First-principles data

Within r²SCAN+U, Sr6Ni4Ga2O17 in P-6 is found to have a mass density of 5.24 g cm⁻³ and an E_hull (compound itself excluded from the hull) of 35 meV atom⁻¹.

Within an optimally tuned hybrid (PBE-based), Mo3O2S7 in Amm2 is found to have a tuned SR EXX fraction of 4.4 % and a mean-square spread of the Wannier orbital chosen for optimal tuning of 4.12 Å².

Within r²SCAN+rVV10, FeHf2Te2 in R3m is found to have a mass density of 9.04 g cm⁻³, an E_coh of 4.89 eV per atom and a density of states at the Fermi energy of 0.33 per eV per atom.

Within r2SCAN, a (10-10)-oriented surface of LaNiIn in P-62m (nonmagnetic calculation) is found to have a vacuum work function of 2.76 eV.

A (010)-oriented surface of CaLuPt in Cmcm was studied in r²SCAN+rVV10, where its vacuum work function equals 2.74 eV.

Within evGW0, phenacite (beryllium orthosilicate) is found to have a calculated band gap of 9.82 eV. When Be2SiO4 (R-3) is measured, the band gap is 8.5 eV (single crystal, 300 K, estimate from VUV reflection and luminescence excitation spectra).

Within the Wannier-Mott model (on r²SCAN's masses and permittivity), alpha-LiAlO2 in R-3m is found to have a Wannier-Mott exciton binding energy of 0.655 eV and a Wannier exciton Bohr radius aX of 3.8 Å.

The (001) surface of NaHf4P5 in I4/m was studied in r2SCAN, where its vacuum work function equals 3.80 eV.

Within r²SCAN, with faces that a learned potential relaxed and DFT didn't, BaCaF4 in R-3m is found to have an E_f (5 nm NP, from slabs relaxed by MLIP, not DFT) of -4.099 eV per atom.

PtSi39 in I-4 (nonmagnetic calculation) was studied in r2SCAN, where its mass density equals 2.66 g cm⁻³ and its E_coh equals 4.69 eV per atom.

CuAlS2 in R3m was studied in HSE06+D3, where its net magnetization equals 0.00 μB/atom.

Within r2SCAN, Sc2W3N6 in P63/mcm is found to have a calculated direct band gap of 0.24 eV.

Within r²SCAN+rVV10, RaUO4 in R-3m is found to have a mass density of 9.48 g cm⁻³, an E_hull (compound itself excluded from the hull) of 112 meV atom⁻¹ and an E_coh of 6.50 eV per atom.

Li2PbZn3Cl12 in P2/m was studied in rev-vdW-DF2, where its mass density equals 3.24 g cm⁻³ and its E_hull (compound itself excluded from the hull) equals 37 meV atom⁻¹.

Within HSE (33% exact exchange) defect energies in mass action, SnS, doped with 10^18.52 cm⁻³ Na and 10^18.4 cm⁻³ Pb, grown at 300 °C with anion share 1 is found to have a log₁₀ of the valence-band hole concentration in cm⁻³ of 18.54, a log10 of the solubility limit in cm⁻³ of 19.01 and a dopant chemical potential relative to saturation of -0.113 eV.

Within HSE06, Tl2Cu2SiS4 in Ibam is found to have a calculated band gap of 1.79 eV.

NbRhSb in Pnma was studied in r²SCAN+rVV10, where its maximum on-site magnetic moment equals 0.44 μB, its Js equals 0.00 T, its abs((N_↑ − N_↓)/(N_↑ + N_↓)) at EF equals 0.0 % and its energetic preference for ferromagnetism over the lowest-lying alternative ordering equals -11 meV per magnetic atom.

Ge in Si(001) at +1.5% strain under Cl at Δμ = −0.04 eV was studied in VASP (PBE), where its specific surface energy equals 0.365 J m⁻², its mean surface stress ⟨f⟩ equals 0.130 N/m, its distance in Δμ to the closest phase boundary equals 0.84 eV and its segregation energy E_seg equals -0.0500 eV.

Pt/Re/Ru(0001) at 200 °C was studied in RPBE, where its εd equals -2.95 eV and its minimum site-exchange energy with the second layer equals 0.27 eV.

L21 Cu2MnIn was studied in r2SCAN, where its mass density equals 8.39 g cm⁻³, its E_coh equals 3.41 eV per atom and its density of states at the Fermi energy equals 0.34 per eV per atom. Experiment gives it a density of 8.24 g/cm³ (Heusler).

Within r2SCAN, Cs3Li2Y5O10 in R3m is found to have an atomic volume of 16.4 Å³ per atom.

GaAs: GaAs with 3 As added, in charge state −1, structure ff7043 was studied in our DFT code (PBEsol), where its E − E_initial equals -0.26 eV.

Within HSE06, NaTlHgF6 in I4mm is found to have a calculated direct band gap of 2.21 eV.

Au3Pd on Re-covered Ir(111) with an applied strain of +2% at 90 °C was studied in our DFT code (PBE), where its εd equals -3.96 eV, its minimum site-exchange energy with the second layer equals 0.86 eV, its adsorbate–substrate stretch frequency of on-top CO equals 397 cm⁻¹ and its surface coverage of adsorbed CO equals 0.25 ML.